1. CeAlSi (space group I4_1md): r²SCAN maximum magnetic moment on an individual atom 0.96 Bohr magnetons, saturation magnetisation μ_0M_s 0.00 T, abs(P(E_F)) 0.0 % [lab value: ordered moment = 1.2 μB (single crystal, for Ce, 1.4 K, single-crystal neutron diffraction)]
2. ZrAs (space group P63/mmc): r2SCAN+rVV10 total magnetic moment per atom 0.00 μB per atom